With MS-B86bl, we obtain for antimony replacing selenium in Se$_2$Te$_4$W$_3$ (P$\bar{6}$m2, No. 187) (1 in 8) (remark: doubtful: it includes the strain energy of another functional's geometry) a substitutional energy of 1.83 eV.

Calculations on nickel replacing ruthenium in O$_6$Ru$_2$Sr (P$\bar{3}$1m, No. 162) (1 in 6) with revM11 (remark: doubtful) yield a calculated largest spacing between adjacent energy levels near the Fermi level of 5.221 eV and a calculated energy gap between occupied and unoccupied states of 5.221 eV. When undoped O6Ru2Sr (P-31m) is measured, the band gap is 0.4 eV (single crystal, 10 K, Ru L3 RIXS).

Calculations on Fe$_6$Hf$_7$V$_6$W$_4$Zr (R3m, No. 160) with MACE-MPA-0 (machine-learned potential) yield a modulus of rigidity (Hill average) of 61.03 GPa, a Young's modulus (Voigt–Reuss–Hill average) of 163.3 GPa, an ω$_{max}$(Γ) of the simulation cell of 276.8 1/cm, a mixing energy relative to Zr$_4$V$_3$Fe$_3$W$_2$ and Hf$_4$V$_3$Fe$_3$W$_2$ in the R$\bar{3}$m structure of -0.326 meV/atom, a polycrystalline Poisson's ratio ν (Hill average) of 0.338 and a longitudinal wave velocity of the polycrystalline aggregate of 4.628 km s⁻¹.

With DFT (PBEsol), we obtain for the neutral oxygen vacancy (next to 1 Mo) in La$_3$MoO$_6$ (R$\bar{3}$, No. 148) (40-atom cell, from the pure elements) (remark: not the ground state) a defect formation enthalpy ΔH$_f$ of 5.93 eV.

With DFT (PBEsol), we obtain for a neutral lithium-on-scandium antisite in LiO$_6$ScTi$_2$ (R3, No. 146) (40-atom cell, from the pure elements) a defect formation enthalpy ΔH$_f$ of 8.16 eV.

Calculations on the (11$\bar{2}$0) facet of F$_6$GaInMn (P312, No. 149) (10.9 Å film) with hybrid DFT (HSE06) yield a net spin moment of 0.56 μB per atom.

With DFT (PBEsol), we obtain for the (100) surface of Cs2AgBiCl6 (I4/m) (11.3 Å film) a conduction band minimum below the vacuum level of 4.20 eV.

With DFT (r2SCAN), we obtain for a rhenium substitutional in Ir (6.25% Re) a density of states within about 0.4 eV of the Fermi energy of 0.878 states/eV per atom.